1. MgCd4Se2Te3 (R3m): AM05 volume 32.0 Å³ per atom
2. rubidium tin hydride (RbSnH) (Ama2): r2SCAN volume 30.8 Å³ per atom
3. calcium gallium hydride (CaGaH5) (F-43m): LDA volume 8.8 Å³ per atom
4. 2H-AgInO2: r2SCAN volume 14.8 Å³ per atom [expt.: AgInO2 (R-3m): volume 14.63 Å³/atom (diffraction)]
5. Hf3Te2Se (R32): HISS volume 21.8 Å³ per atom
6. Bi2In2S (R-3m): AM05 volume 26.8 Å³ per atom
7. Ca4Sc6O13 (I-43m): TM volume 18.1 Å³ per atom
8. SeOF2 (P21/m): r2SCAN+D3(BJ) (remark: doubtful) volume 15.7 Å³ per atom [expt.: SeOF2 (Pca21): volume 16.44 Å³/atom (diffraction)]
9. intermetallic CaNi3ZnAl (P2/m): PET-OMat-S (machine-learned potential) volume 15.1 Å³ per atom
10. intermetallic Hf2RuZn (P4/mmm): LDA volume 16.5 Å³ per atom
11. barium cadmium selenide (BaCd3Se4) (P63/mmc): PBEsol volume 24.8 Å³ per atom
12. intermetallic LaNi2Ga2 (I4/mmm): r2SCAN volume 17.6 Å³ per atom